First-principles data

crystal	space group	system	expt.	functional	remark	result
MgZrO3	Amm2	-	-	LDA	-	ΔE<sub>f</sub> -3.1 eV/atom
MgHgCd3S5	R3m	-	-	r²SCAN	-	hole effective mass (harmonic mean over directions) 0.367 m0
Fe<sub>2</sub>NF	P-4m2	at a pressure of 5 GPa	-	PBEsol	-	average DOS within approximately ±0.2 eV of the Fermi level 0.934 states/eV per atom; mean magnitude of the group velocity on the Fermi surface 2.217 10⁵ m/s; DOS spin polarization near E<sub>F</sub> -61.27 %; max. atomic spin moment m<sub>s</sub> 1.434 Bohr magnetons
Pb<sub>2</sub>STe	Pmm2	ε<sub>biax</sub> = +1.5% in the (100) plane	-	PBEsol	-	cell volume per atom 31 Å³/atom
Cd<sub>2</sub>SSe	P-4m2	-	-	Stillinger-Weber (force field)	-	polycrystalline shear modulus in the Voigt-Reuss-Hill approximation 35.94 GPa; Hill Young's modulus E<sub>H</sub> 89.14 GPa; stiffness matrix element C11 107.6 GPa; stiffness matrix element C12 26.49 GPa; stiffness matrix element C13 37.37 GPa; stiffness matrix element C33 96.96 GPa
cubic diamond (C)	-	at a pressure of 2 GPa	C (diamond, Fd-3m) at ambient pressure: electron mass 0.386 m_e (single crystal, conductivity, time-resolved cyclotron resonance)	r²SCAN	-	electron effective mass 0.38 m0
HfFe<sub>6</sub>Ga<sub>6</sub>	Immm	ε<sub>biax</sub> = +1.5% in the (001) plane	-	LDA	-	longest Fe–X distance (X = first-shell neighbor) 2.572 Å; out-of-plane strain ε<sub>⊥</sub> for the (001) orientation -0.922 %
SnSi6C7	I-4m2	+2% biaxial strain in the (001) plane, other dimensions held	-	PBE	-	electron effective mass 0.38 m0
Li<sub>2</sub>ZnSnS<sub>4</sub>	Pmn2<sub>1</sub>	-	Li2ZnSnS4 (Pc): band gap 2.87 eV (powder, diffuse reflectance)	PBE	-	computed bandgap energy 1.8 eV
CrNi3Tl2Se4	P-4m2	-1% uniaxial strain along [001]	-	PBE	-	magnetic moment 0.2 μ_B/atom
ZrCo<sub>6</sub>Ge<sub>3</sub>Si<sub>3</sub>	P-6m2	ε<sub>biax</sub> = +2.4% in the (0001) plane	-	r²SCAN	-	cell volume per atom 13 Å³/atom
B<sub>2</sub>NP	R3m	-	-	HSEsol	-	computed bandgap energy 1.0 eV
ZrSn<sub>2</sub>S<sub>3</sub>Se<sub>3</sub>	-	2D sheet	-	PBEsol	-	hole effective mass (harmonic mean over directions) 0.198 m0
cubic AlP	-	ε<sub>biax</sub> = +2.4% in the (110) plane	-	PET-MAD-S 1.6 (machine-learned potential)	-	strain energy 12.20 meV per atom; average in-plane stress (tensile positive) 3.893 GPa
FeNbO<sub>4</sub>	F222	-	-	PBEsol	-	max. atomic spin moment m<sub>s</sub> 3.671 Bohr magnetons
RbTaF<sub>3</sub>	Pm-3m	-	-	PBE	doubtful: a missing or small moment may come from starting with too little spin, or none	ΔE<sub>f</sub> -1.8 eV/atom
Zn<sub>2</sub>SeS	P3m1	ε_[11-20] = -1%, uniaxial	-	PBEsol	-	cell volume per atom 21 Å³/atom
PtSe<sub>2</sub>	-	2D sheet, +3% in-plane biaxial strain	-	PET-MAD-S 1.6 (machine-learned potential)	-	strain energy 19.24 meV per atom; mean in-plane stress (σ<sub>xx</sub> + σ<sub>yy</sub>)/2 (negative in compression) 2.501 N/m
KCrO<sub>2</sub>	C2/m	-	-	rSCAN	doubtful	hole effective mass (harmonic mean over directions) 2.994 m0
ZrPtSe4	-	sheet	-	PBE	-	VBM depth below vacuum 5.3 eV
MgSe<sub>2</sub>O<sub>5</sub>	C2/c	-	-	mBJ	-	hole effective mass (harmonic mean over directions) 2.056 m0
YLuO<sub>3</sub>	R-3c	-	-	LDA	-	ΔE<sub>f</sub> -3.9 eV/atom
Sr<sub>2</sub>SbNbO<sub>6</sub>	Pmm2	-	-	PBEsol	-	electron effective mass 1.88 m0
RuNi<sub>2</sub>Ga	Fm-3m	at a pressure of 12 GPa	-	LAK	-	average DOS within approximately ±0.2 eV of the Fermi level 0.652 states/eV per atom; mean magnitude of the group velocity on the Fermi surface 4.311 10⁵ m/s; DOS spin polarization near E<sub>F</sub> -41.66 %; max. atomic spin moment m<sub>s</sub> 1.649 Bohr magnetons
CsLaMoO<sub>5</sub>	P4/nmm	-	-	PET-MAD-S 1.6 (machine-learned potential)	without LO-TO splitting	top zone-centre optical mode 850 cm^-1
BiSbTe3	-	sheet	-	HSE06@PBE	-	CBM depth below vacuum 4.0 eV
Li<sub>2</sub>GeS<sub>3</sub>	Cc	-	-	LDA	-	hole effective mass (harmonic mean over directions) 0.710 m0
MnFeCoNi	P2/m	ε<sub>biax</sub> = -2.25% in the (001) plane	-	PBE	doubtful	strain energy 9.598 meV per atom
SiTeBr<sub>2</sub>	C2/m	-	-	r²SCAN	doubtful	average DOS within approximately ±0.2 eV of the Fermi level 0.238 states/eV per atom
TiW	Cmmm	ε<sub>biax</sub> = -2% in the (001) plane	-	WC	-	average DOS within approximately ±0.2 eV of the Fermi level 1.396 states/eV per atom; mean magnitude of the group velocity on the Fermi surface 4.085 10⁵ m/s
Mg<sub>2</sub>Co<sub>3</sub>Pd<sub>3</sub>C<sub>2</sub>	P-4m2	-	-	MACE-MPA-0 (machine-learned potential)	-	ΔE<sub>f</sub> -0.1 eV/atom
Ni<sub>3</sub>BSi	I4/mcm	-	-	PBE	-	cell volume per atom 11 Å³/atom